Simulation summary

Calculations on vacancy-ordered double perovskite Cs2SnCl6 [Fm-3m] (-1.2% biaxial strain in the (001) plane) with vdW-DF-cx yield a calculated band gap of 2.11 eV. Experimentally, unstrained Cs2SnCl6 (cubic vacancy-ordered perovskite, Fm-3m) has an optical gap of 4.4 eV (powder, optical absorption).
Calculations on monoclinic In₅GaN₆ [#8] with PBE yield a lowest optical phonon at the zone centre (negative if imaginary) of 85.14 cm⁻¹.
With LDA, we obtain for trigonal Ga₄Te₂SeS [#156] (remark: doubtful: the gap is so narrow that the bands may be inverted) an electron effective mass of 0.12 electron masses.
Calculations on MnTiO2Br2 [Pmm2] (+1% biaxial strain in the (001) plane) with rev-vdW-DF2 yield a lattice constant a of 3.477 Å, a lattice constant b of 3.824 Å, a lattice constant c of 8.508 Å, a density of 4.324 g/cm³, a mean distance to the nearest neighbour of 2.186 Å and a shortest distance from O to its first shell of neighbours of 1.936 Å.
With r2SCAN, we obtain for InFeO3 [R3c] (no spin) (remark: doubtful: it includes the strain energy of another functional's geometry) an energy relative to the ferromagnetic start of 472.1 meV per Fe atom.
Calculations on hexagonal BiNbSe₂Te₂ [#187] with PBEsol (remark: doubtful: it includes the strain energy of another functional's geometry) yield a formation energy of -0.33 eV per atom.
With r2SCAN, we obtain for TiMoN2 [P-3m1] a mean Fermi velocity of 3.521 10⁵ m/s.
With PBE, we obtain for orthorhombic strontium fluoride (SrF₂) [#62] a lowest optical phonon at the zone centre (negative if imaginary) of 52.27 cm⁻¹, a mean electronic relative permittivity of 2.368 and a long-wavelength refractive index (mean over directions) of 1.539. Experimentally, SrF2 (Pnma) has a refractive index of 1.482 (at 589 nm, 9-coordinate polymorph). Experimentally, SrF2 (Fm-3m) has an electronic permittivity of 2.07 (on a single crystal).
With PBE+U, we obtain for orthorhombic Eu₂Ir₃Ga₉ [#63] a formation energy of -0.56 eV per atom.
With r2SCAN, we obtain for monoclinic WNbCN [#6] a volume of 11.6 Å³ per atom.
With MACE-MPA-0+D3(BJ) (machine-learned potential), we obtain for LaYO3 [P3m1] (+1.5% biaxial strain in the (10-10) plane) a volume of 15.1 Å³ per atom.
With PW91, we obtain for monoclinic PbZn₃Se₂Te₂ [#8] an electron effective mass of 0.19 electron masses.
With LAK, we obtain for zincblende SiGe (remark: doubtful: it includes the strain energy of another functional's geometry) an energy relative to the Pmma order of 9.105 meV/atom.
Calculations on TiSiO4 [Cmmm] (+1.6% biaxial strain in the (010) plane, other dimensions held) with PET-OMat-S (machine-learned potential) (remark: without LO-TO splitting) yield a highest zone-center phonon of 803 cm⁻¹.
With PBE, we obtain for tetragonal BaZnPF [#129] a calculated smallest direct gap of 0.441 eV.
Calculations on hexagonal HfMoN₂ [#187] with PBEsol yield a density of states within about 0.2 eV of the Fermi level of 0.612 states/eV per atom.
With PBE, we obtain for a 2D sheet of ZrTiS₆ (+4.5% biaxial strain in its plane) (remark: doubtful) an ionization energy of 5.83 eV.
With PBEsol, we obtain for rhombohedral Tl₃AsS₃ [#160] a lowest optical phonon at the zone centre (negative if imaginary) of 23.91 cm⁻¹.
Calculations on rhombohedral cadmium carbonate (CdCO₃) [#167] (on the lattice of MnCO3) with r2SCAN yield a calculated smallest direct gap of 4.888 eV.
Calculations on tetragonal zirconia (ZrO₂) [#137] (+3% biaxial strain in the (110) plane) with MS2 yield a calculated band gap of 4.34 eV. When unstrained ZrO2 (tetragonal, P42/nmc) is measured, the band gap is 5.8 eV.
Calculations on cubic V₆SnGe [#200] with PBE yield a lattice constant a of 4.867 Å, a density of 7.158 g/cm³, a mean distance to the nearest neighbour of 2.412 Å, a shortest distance from V to its first shell of neighbours of 2.308 Å and a longest distance from V to its first shell of neighbours of 2.982 Å.
Calculations on YNi2B2C [I4/mmm] with PBE yield a density of 6.093 g/cm³, a mean distance to the nearest neighbour of 1.861 Å, a lattice constant a of 3.545 Å, a lattice constant c of 10.41 Å and a mean distance from the Y site to its 4 nearest neighbours of 2.507 Å. When it is measured, a = 3.529, c = 10.538 Å (300 K).
With LDA, we obtain for a 2D sheet of germanium selenide (GeSe) (+1.5% biaxial strain in its plane) an ionization energy of 4.76 eV.
With HSE06@PBE, we obtain for tetragonal SnZnO₂ [#99] a calculated band gap of 2.19 eV.
Calculations on In2Pb [Fd-3m] with PBE+rVV10L yield a density of states within about 0.2 eV of the Fermi level of 0.502 states/eV per atom.
With r2SCAN+D3(BJ), we obtain for tetragonal tellurium diiodide (TeI₂) [#136] a hole mass (harmonic mean over directions) of 0.852 m_e.
With PBEsol, we obtain for orthorhombic CoNi₄Si₁₀ [#71] (-3% biaxial strain in the (100) plane) a longest distance from Ni to its first shell of neighbours of 2.327 Å and a strain normal to the (100) plane of 2.676 %.
With PBE+D3, we obtain for CsCuO2 [Cmcm] (remark: doubtful) a hole mass (harmonic mean over directions) of 3.628 m_e.
Calculations on α-molybdenum disilicide [#139] (+2% biaxial strain in the (110) plane) with r2SCAN yield a calculated band gap of 0.00 eV.
With SevenNet-0 (machine-learned potential), we obtain for rhombohedral Cd₂SeS [#160] a volume of 28.1 Å³ per atom.
With MACE-MPA-0 (machine-learned potential), we obtain for orthorhombic copper dialuminide (CuAl₂) [#63] a formation energy of -0.06 eV per atom. Measurements on CuAl2 (θ, I4/mcm) find a formation enthalpy of -40.2 kJ/mol.
With HSE06, we obtain for half-Heusler LuNiBi [F-43m] (-1.5% biaxial strain in the (001) plane) a calculated band gap of 0.17 eV.